DFT results

Sr₃Ga₂P₄ in C2/c | DFT (r2SCAN) | ion-clamped dielectric constant 8.18 | ionic dielectric constant 8.25 | index of refraction (n) 2.86 | linear birefringence 0.202 | sub-bandgap reflectance 0.232 | electronic polarizability 37.8 Å³ per formula unit
BaNi₃V₂O₈(OH)₂ in R3̄m | hybrid DFT (HSE06) | ion-clamped dielectric constant 3.81 | index of refraction (n) 1.95 | linear birefringence 0.004 | sub-bandgap reflectance 0.104 | electronic polarizability 24.1 Å³ per formula unit
Ba₂YOsO₆ in Fm3̄m | r2SCAN and HSE06 | ion-clamped dielectric constant 4.74 | ionic dielectric constant 17.4 | index of refraction (n) 2.18 | linear birefringence 0.000 | sub-bandgap reflectance 0.137 | electronic polarizability 19.4 Å³ per formula unit
CaMgZnF₆ in P3̄1c | hybrid DFT (HSE06) | ion-clamped dielectric constant 2.04 | index of refraction (n) 1.43 | linear birefringence 0.016 | sub-bandgap reflectance 0.031 | electronic polarizability 7.00 Å³ per formula unit
Dy₂GeO₅ in C2/c | DFT (r2SCAN) | ion-clamped dielectric constant 3.51 | ionic dielectric constant 8.10 | index of refraction (n) 1.87 | linear birefringence 0.024 | sub-bandgap reflectance 0.092 | electronic polarizability 12.2 Å³ per formula unit
hexagonal CdS | r2SCAN and r2SCAN+rVV10 | ion-clamped dielectric constant 5.39 | ionic dielectric constant 3.33 | index of refraction (n) 2.32 | linear birefringence 0.014 | sub-bandgap reflectance 0.158 | electronic polarizability 7.10 Å³ per formula unit [experiment: electronic permittivity 5.2 (wurtzite, 298 K), refractive index 2.506 (greenockite, at 589 nm), size of the birefringence 0.014 (single crystal, at 550 nm)]
BaSrCaWO6 in P-1 | hybrid DFT (HSE06) | ion-clamped dielectric constant 3.88 | index of refraction (n) 1.97 | linear birefringence 0.010 | sub-bandgap reflectance 0.107 | electronic polarizability 16.8 Å³ per formula unit
YAlO₃ in Pnma | DFT (r2SCAN) | ion-clamped dielectric constant 3.84 | ionic dielectric constant 12.9 | index of refraction (n) 1.96 | linear birefringence 0.032 | sub-bandgap reflectance 0.105 | electronic polarizability 5.91 Å³ per formula unit [experiment: electronic permittivity 3.7 (orthorhombic distorted perovskite (Pbnm), single crystal, along c, 300 K, spectroscopic ellipsometry), refractive index 1.96, size of the birefringence 0.017 (single crystal, at 589 nm)]
CaAl₂Se₄ in Cccm | hybrid DFT (HSE06) | ion-clamped dielectric constant 5.35 | index of refraction (n) 2.31 | linear birefringence 0.165 | sub-bandgap reflectance 0.157 | electronic polarizability 24.6 Å³ per formula unit
LaZn₃As₃ in Pnma | DFT (r2SCAN) | ion-clamped dielectric constant 15.3 | ionic dielectric constant 15.4 | index of refraction (n) 3.92 | linear birefringence 0.178 | sub-bandgap reflectance 0.352 | electronic polarizability 29.5 Å³ per formula unit
Bi₃ScSe₆ in P2₁/m | hybrid DFT (HSE06) | ion-clamped dielectric constant 12.8 | index of refraction (n) 3.58 | linear birefringence 0.273 | sub-bandgap reflectance 0.317 | electronic polarizability 52.1 Å³ per formula unit
Ge in P43212 | DFT (r2SCAN) | ion-clamped dielectric constant 26.3 | ionic dielectric constant 0.45 | index of refraction (n) 5.12 | linear birefringence 0.635 | sub-bandgap reflectance 0.453 | electronic polarizability 4.46 Å³ per formula unit [experiment: Ge (Fd-3m): refractive index 4.1 (infrared); Ge (cubic, Fd-3m): electronic permittivity 16]
BiCoO₃ in Pnma | r2SCAN+U and PBEsol+U (remark: has imaginary modes) | ion-clamped dielectric constant 12.8 | index of refraction (n) 3.57 | linear birefringence 0.542 | sub-bandgap reflectance 0.317 | electronic polarizability 11.2 Å³ per formula unit | highest polar LO phonon frequency 568 cm^-1
β-Li₃Sb | DFT (r2SCAN) | ion-clamped dielectric constant 8.70 | ionic dielectric constant 13.1 | index of refraction (n) 2.95 | linear birefringence 0.000 | sub-bandgap reflectance 0.244 | electronic polarizability 12.0 Å³ per formula unit
Mg₅CdO₆ in C2/m | DFT (r2SCAN) | ion-clamped dielectric constant 3.35 | ionic dielectric constant 9.28 | index of refraction (n) 1.83 | linear birefringence 0.005 | sub-bandgap reflectance 0.086 | electronic polarizability 12.6 Å³ per formula unit
Cs₂ReCl₆ in Fm3̄m | hybrid DFT (HSE06) | ion-clamped dielectric constant 3.01 | index of refraction (n) 1.74 | linear birefringence 0.000 | sub-bandgap reflectance 0.072 | electronic polarizability 25.2 Å³ per formula unit